Calculated properties

As measured, Mo2N (I41/amd) has a volume of 11.76 Å³/atom (diffraction).
Task: estimate the GGA-PBEsol result for Mo2N (R-3m).
Answer: atomic volume 12 Å3/atom

Task: estimate the vdW-DF-cx result for the (10-10) surface plane of TiMoN<sub>2</sub> (P-3m1) (5.0 Å slab).
Answer: work function φ 4.2 eV

Task: estimate the vdW-DF-C09 result for the Ta<sub>Te</sub><sup>0</sup> defect (next to 3 Ta) in TiTaTe<sub>4</sub> (P-3m1) (vs. pure elements, 24 atoms/cell) (remark: doubtful: it includes the strain energy of another functional's geometry).
Answer: defect formation enthalpy ΔH<sub>f</sub> 2.7 eV

Task: estimate the GGA-PBE result for the (001) surface plane of rutile germanium dioxide (P4<sub>2</sub>/mnm) (5.8 Å slab).
Answer: ionization energy 7.9 eV

Task: estimate the GGA-PBEsol result for the (110) surface plane of NbW<sub>2</sub>CrP<sub>2</sub> (P4mm) (6.8 Å slab) (remark: doubtful: it includes the strain energy of another functional's geometry).
Answer: surface energy γ 2.1 J/m²

Q: What does r²SCAN give for TiSi<sub>2</sub>O<sub>6</sub> (C222)?
A: The calculated band gap is 4.7 eV.

Task: estimate the GGA-PBE result for the Ga<sub>C</sub> defect in LiC (Immm) (site fraction 1/16).
Answer: net μ<sub>spin</sub> per cell 1 μ_B and maximum local spin moment 0.190 μ_B

Q: What does MACE-MPA-0 (machine-learned potential) give for the (010) surface plane of eta2-AlCu (C2/m) (4.0 Å slab)?
A: The surface energy γ is 1.1 J/m².

Q: What does r²SCAN give for GaAl<sub>4</sub>AsSb<sub>4</sub> (P1)?
A: The atomic volume is 28 Å3/atom.

Q: What does GGA-PBEsol give for the (0001) surface plane of germanium (P6<sub>3</sub>/mmc) (12.4 Å slab)?
A: The mean nearest-neighbour distance is 2.849 angstrom, the film thickness (nucleus to nucleus) is 9.425 angstrom and the shortest nearest-neighbor distance is 2.823 angstrom.

Task: estimate the r²SCAN result for the (001) surface plane of high-temperature clinoenstatite (magnesium metasilicate) (C2/c) (4.9 Å slab).
Answer: E<sub>vac</sub> − E<sub>CBM</sub> 1.9 eV

Task: estimate the PBEsol+D3(BJ) result for Au substituting for Mg in Mg (Fm-3m) (1 in 27) (remark: doubtful: it includes the strain energy of another functional's geometry).
Answer: substitution energy -1.1 eV

Task: estimate the HSE06@PBE result for the (11-20) surface plane of CuPt-ordered Al<sub>0.5</sub>Ga<sub>0.5</sub>As (8.0 Å slab).
Answer: calculated band gap 1.7 eV

Q: What does MACE-MPA-0 (machine-learned potential) give for Mg<sub>6</sub>TeSeO<sub>12</sub> (R-3)?
A: The θ<sub>D</sub> from the mean sound velocity is 619.5 K.

Task: estimate the GGA-PBEsol result for the (11-20) surface of CdHgSeTe (R3m) (4.5 Å film).
Answer: ionization energy 5.4 eV

Q: What does r²SCAN give for La<sub>2</sub>AlGaO<sub>6</sub> (R-3) (remark: doubtful: it includes the strain energy of another functional's geometry)?
A: The ΔH<sub>f</sub> is -3.3 eV per atom.

Q: What does r2SCAN+D3(BJ) give for TaWS<sub>2</sub>Te<sub>2</sub> (Cm)?
A: The atomic volume is 22 Å3/atom.

Q: What does r²SCAN give for the V<sub>Ag</sub><sup>0</sup> defect (next to 8 Ag, 2 In and 2 Sn) in Ag<sub>6</sub>InSn (P4/mmm) (cell size N<sub>atoms</sub> = 32) (remark: doubtful)?
A: The mean density of states in a window of roughly ±0.4 eV centred on E<sub>F</sub> is 0.278 states/eV per atom.

Task: estimate the r2SCAN+SOC result for the Cd<sub>Al</sub> defect (site 1 of 6) in Ta<sub>2</sub>NbWAl<sub>12</sub> (Pmmm) (site fraction 1/24) (remark: doubtful: it includes the strain energy of another functional's geometry).
Answer: substitution energy 0.9 eV

Q: What does LDA give for the As<sub>S</sub> defect in Zr<sub>2</sub>N<sub>2</sub>S (C2/m) (doped at 1 in 7, biaxially strained by +2.4% in the (11-20) plane) (remark: doubtful: it includes the strain energy of another functional's geometry)?
A: The substitution energy is 2.9 eV.

Task: estimate the LDA result for a (101) film of NiCu (about 8 Å thick ({111} on the underlying cubic axes)) (remark: doubtful).
Answer: mean density of states in a window of roughly ±0.2 eV centred on E<sub>F</sub> 1.216 states/eV per atom

Q: What does LDA give for the C<sub>N</sub> defect (site 2 of 4) in GeSi<sub>2</sub>N<sub>4</sub> (P2<sub>1</sub>/m) (site fraction 1/16)?
A: The net μ<sub>spin</sub> per cell is 1 μ_B and the maximum local spin moment is 0.730 μ_B.

Experimentally, HfN (Fm-3m) has a = 4.5 Å (NaCl type) and a density of 13.94 g/cm³ (fcc).
Task: estimate the GGA-PBEsol result for rock-salt hafnium nitride.
Answer: lattice parameter a 4.507 angstrom, theoretical density 13.97 g/cc, mean nearest-neighbour distance 2.253 angstrom and shortest nearest-neighbor distance 2.253 angstrom

Q: What does LDA give for the (100) surface plane of O'3-sodium nickel oxide (7.5 Å slab) (remark: doubtful: it includes the strain energy of another functional's geometry)?
A: The surface energy γ is 1.3 J/m².

Task: estimate the GGA-PBE result for the (001) surface plane of MgHg<sub>2</sub> (C2/m) (20.3 Å slab) (remark: doubtful: it includes the strain energy of another functional's geometry).
Answer: surface energy γ 1.0 J/m²

In experiments on SiC (phase not stated), the mean surface energy is 2.8 J/m² (ceramic).
Task: estimate the PET-OMat-S (machine-learned potential) result for the (10-10) surface plane of silicon carbide (P6<sub>3</sub>/mmc) (12.4 Å slab).
Answer: surface energy γ 2.6 J/m²

Q: What does r²SCAN give for Al substituting for Fe in Zr2Fe (I4/mcm) (1 in 8)?
A: The mean density of states in a window of roughly ±0.4 eV centred on E<sub>F</sub> is 0.966 states/eV per atom.

Q: What does GGA-PBEsol give for the (010) surface plane of SnGe<sub>2</sub>Se<sub>3</sub> (Cm) (8.0 Å slab)?
A: The mean nearest-neighbour distance is 2.612 angstrom, the film thickness (nucleus to nucleus) is 6.038 angstrom and the shortest nearest-neighbor distance is 2.557 angstrom.

Q: What does r²SCAN give for ordered Cs<sub>0.75</sub>Rb<sub>0.25</sub>Au (Im-3m)?
A: The hole conductivity effective mass (directional harmonic mean) is 0.202 m0 and the alloy formation enthalpy from the Pm-3m parent compounds CsAu and RbAu is 5.552 meV/atom.

Task: estimate the GGA-PBEsol result for AgPt (P4/mmm) (remark: doubtful: the cell and its end members may not have kept one structure).
Answer: mixing energy relative to Pt and Ag in the Fm-3m structure 61.30 meV/atom

Q: What does GGA-PBEsol give for a sheet of HfSeTe (remark: doubtful)?
A: The work function φ is 4.9 eV.

Q: What does optB86b-vdW give for the (010) surface of alpha-SnS (Pnma) (4.0 Å film) (remark: doubtful: it includes the strain energy of another functional's geometry)?
A: The surface energy γ is 0.4 J/m².